First-principles data

In2 Sn1 Ti12 Tl1 (P-6m2) | MACE-MPA-0 (machine-learned potential) | bulk modulus K: 111 GPa
wurtzite CdTe | r2SCAN | bulk modulus K: 40 GPa; vs experiment: CdTe (F-43m): bulk modulus = 43.7 GPa
Al1 N8 Sc7 (C2/m) | PBEsol | bulk modulus K: 216 GPa
F3 K1 Sn1 (Pm-3m) | PBE | bulk modulus K: 41 GPa
YLuTa2O8 (P2) | MACE-MPA-0+D3(BJ) (machine-learned potential) | bulk modulus K: 135 GPa
Ca1 O3 Ta1 (Pm-3m) | optB88-vdW | bulk modulus K: 195 GPa
O2 Pb1 Se1 Ti1 (P4/mmm) | PBE | bulk modulus K: 104 GPa
AuS (Fm-3m) | MACE-MPA-0 (machine-learned potential) | bulk modulus K: 109 GPa
C2 Hf1 Ta1 (P4/mmm) | MACE-MPA-0 (machine-learned potential) | bulk modulus K: 329 GPa
Au2 Mn3 Pt1 Sb3 (P3m1) | PET-OMat-S (machine-learned potential) | bulk modulus K: 88 GPa
O5 Ru1 W1 (Amm2) | PBEsol | bulk modulus K: 219 GPa
Fe2 Ni3 Pt3 (P4mm) | PET-OMat-S (machine-learned potential) | bulk modulus K: 145 GPa
BCT-ZnO | PBEsol | bulk modulus K: 133 GPa; vs experiment: ZnO (wurtzite, P63mc): bulk modulus = 143 GPa
RbVMnO6 (Imma) | SevenNet-0 (machine-learned potential) | bulk modulus K: 70 GPa
cubic perovskite PbTiO3 | PBEsol | bulk modulus K: 190 GPa; vs experiment: PbTiO3 (P4mm): bulk modulus = 81.56 GPa
As1 B2 P1 (P-4m2) | PBEsol+D3(BJ) | bulk modulus K: 162 GPa
Bi1 Eu3 P1 (P-6m2) | PET-OMat-S (machine-learned potential) | bulk modulus K: 27 GPa
Al1 N6 Sc5 (C2/m) | PET-MAD-S 1.6+D3(BJ) (machine-learned potential) | bulk modulus K: 212 GPa
Ba2 Hf1 O6 Pb1 (Fm-3m) | MACE-MPA-0 (machine-learned potential) | bulk modulus K: 136 GPa
Hf1 O8 Si1 Sn1 Zr1 (Pmmm) | MACE-MPA-0 (machine-learned potential) | bulk modulus K: 208 GPa
rock-salt HfN (Fm-3m) | PBE | bulk modulus K: 272 GPa; vs experiment: bulk modulus = 306 GPa (rock salt)
wurtzite HgTe (P6_3mc), same cell size and shape as CdTe | LDA | bulk modulus K: 50 GPa; vs experiment: unstrained HgTe (zincblende, F-43m): bulk modulus = 43 GPa
B1 In1 Sb2 (R3m) | PET-MAD-S 1.6 (machine-learned potential) | bulk modulus K: 53 GPa
Mo1 N4 Nb2 Ti1 (P2/m) | PET-OMat-S (machine-learned potential) | bulk modulus K: 292 GPa
Ru2PtNiAl4 (P4/mmm) | MACE-MPA-0 (machine-learned potential) | bulk modulus K: 198 GPa
Ag1 W6 (Fmmm) | EAM (force field) | bulk modulus K: 256 GPa
InAlP2 (P3m1) | PET-MAD-S 1.6 (machine-learned potential) | bulk modulus K: 72 GPa
As1 In3 P1 Sb1 (Cm) | PBE | bulk modulus K: 47 GPa
Co1 Fe2 Pt1 (Cmmm) | SevenNet-0 (machine-learned potential) | bulk modulus K: 92 GPa
Ba1 Ca2 Pb1 S1 (P4/mmm) | WC | bulk modulus K: 37 GPa
Al1 Pd1 (Pm-3m), same cell size and shape as PdIn | r2SCAN | bulk modulus K: 51 GPa
Hg2 S1 Se1 (P6_3mc) | PET-MAD-S 1.6 (machine-learned potential) | bulk modulus K: 50 GPa